{"formula": "Al4WCrTi4", "sg": "P4/m", "xc": "PBEsol", "D(E) averaged from about 0.4 eV below to about 0.4 eV above E_F [states/eV per atom]": 0.746, "near-E_F spin polarization [%]": -15.54, "max. atomic spin moment m_s [μB]": 2.843}
{"formula": "In4NiCuAg2", "sg": "P-6m2", "case": "2/2 superlattice", "xc": "HSE12", "remark": "doubtful: the k-mesh, or the interpolation on it, may be too coarse", "D(E) averaged from about 0.4 eV below to about 0.4 eV above E_F [states/eV per atom]": 0.308}
{"formula": "Pt4Ce", "sg": "I4/mmm", "xc": "LDA+SOC", "formation energy [eV/atom]": -0.50}
{"formula": "Nb2Ti", "sg": "Cmcm", "xc": "HSE06", "calculated energy gap [eV]": 0.00}
{"formula": "AlAg", "sg": "P-6m2", "case": "1 + 1 superlattice", "xc": "EAM (force field)", "remark": "doubtful: it relaxed to a cell whose proportions differ from the given one's by over 8%", "cell volume per atom [Å³ per atom]": 16.9, "expt.": "AlAg (R-3m): volume 17.18 Å³/atom (diffraction)"}
{"formula": "rock-salt ZrN", "sg": "Fm-3m", "xc": "PET-MAD-S 1.6 (machine-learned potential)", "bulk elastic modulus [GPa]": 209, "expt.": "bulk modulus 249 GPa (cubic rocksalt)"}
{"formula": "InCuSeS", "sg": "Pmm2", "case": "1/1 superlattice", "xc": "PBEsol", "Debye temperature from elastic constants [K]": 252.1}
{"formula": "YCaSeS", "sg": "P4mm", "case": "2/2 superlattice", "xc": "r2SCAN", "D(E) averaged from about 0.4 eV below to about 0.4 eV above E_F [states/eV per atom]": 0.288}
{"formula": "MoCrNbTaC2", "sg": "P3m1", "case": "2/2 superlattice", "xc": "PBEsol", "formation energy [eV/atom]": -0.34}
{"formula": "Rh2HfAs2", "sg": "P-3m1", "xc": "PBEsol", "formation energy [eV/atom]": -0.64}
{"formula": "Al3Ni2CoRu2", "sg": "R3m", "xc": "PBEsol", "D(E) averaged from about 0.4 eV below to about 0.4 eV above E_F [states/eV per atom]": 0.764, "near-E_F spin polarization [%]": -36.88, "max. atomic spin moment m_s [μB]": 1.675}
{"formula": "ordered MgSi0.5Ge0.5O3", "sg": "C2/m", "case": "1/1 superlattice", "xc": "MACE-MPA-0 (machine-learned potential)", "isotropic shear modulus μ (Hill approximation) [GPa]": 78.37, "aggregate Young's modulus Y (VRH) [GPa]": 205.8, "max. Γ phonon freq. (computed cell) [cm⁻¹]": 749.1, "Hill-averaged Poisson ratio": 0.313, "longitudinal wave velocity of the polycrystalline aggregate [km/s]": 7.941, "speed of sound (shear waves, polycrystal) [km/s]": 4.144}
{"formula": "MoWB", "sg": "P4/nbm", "case": "2 + 2 superlattice", "xc": "WC", "remark": "doubtful: it includes the strain energy of another functional's geometry", "formation energy [eV/atom]": -0.33}
{"formula": "Pb2AuSr", "sg": "Cmcm", "xc": "PET-OMAD-S (machine-learned potential)", "max. Γ phonon freq. (computed cell) [cm⁻¹]": 131.7}
{"formula": "Ga2GeTe", "sg": "R-3m", "xc": "PET-OMat-S (machine-learned potential)", "bulk elastic modulus [GPa]": 55}
{"formula": "CsAuTe", "sg": "Cmcm", "xc": "DD-RSH-CAM", "calculated energy gap [eV]": 3.04}
{"formula": "CaFe2Ni3", "sg": "P6/mmm", "xc": "r2SCAN", "net spin moment [μB per atom]": 1.24}
{"formula": "Mg4Cd2S2Te3Se", "sg": "Cm", "xc": "TASK", "directionally averaged hole effective mass (harmonic mean) [m0]": 0.475}
{"formula": "BaHOBr", "sg": "P63mc", "xc": "r2SCAN50", "calculated energy gap [eV]": 8.50}
{"formula": "ordered ZrTe0.5Se0.5S", "sg": "Pm", "case": "1/1 superlattice", "xc": "rev-vdW-DF2", "formation energy [eV/atom]": -1.41}
{"formula": "ZrSnO4", "sg": "Pmmn", "case": "2 + 2 superlattice", "xc": "RS-DDH", "calculated energy gap [eV]": 3.82}
{"formula": "Zr2C (dizirconium carbide)", "sg": "P-3m1", "xc": "SCAN+rVV10", "D(E) averaged from about 0.4 eV below to about 0.4 eV above E_F [states/eV per atom]": 0.742}
{"formula": "NiAs-type SnIr", "xc": "PBEsol", "R at 589 nm [%]": 58.59, "refractive index at 589 nm": 2.165, "absorption index k at 589 nm": 3.301, "refractive index at 193 nm": 1.474, "absorption index k at 193 nm": 2.394}
{"formula": "ordered Hf0.5Zr0.5Nb2N", "sg": "P21/m", "case": "2/2 superlattice", "xc": "PET-OMAD-S (machine-learned potential)", "formation energy [eV/atom]": -0.94}